How well do first-principles methods describe Mn(NO3)2 (Pa-3)?

Volume
- calculated, DFT (PBEsol): 12.38 Å³/atom
- calculated, HSE06+D3: 12.45 Å³/atom
- calculated, r2SCAN meta-GGA: 12.45 Å³/atom
- calculated, r2SCAN+rVV10: 12.08 Å³/atom
- calculated, PET-OMat-S (machine-learned potential): 13.3 Å³/atom
- calculated, r2SCAN+U: 12.5 Å³/atom
- calculated, SevenNet-l3i5 (machine-learned potential): 13.27 Å³/atom
- experiment: 11.85 Å³/atom (diffraction)

Lattice constant a
- calculated, DFT (PBEsol): 7.642 Å
- experiment: 7.527 Å (diffraction)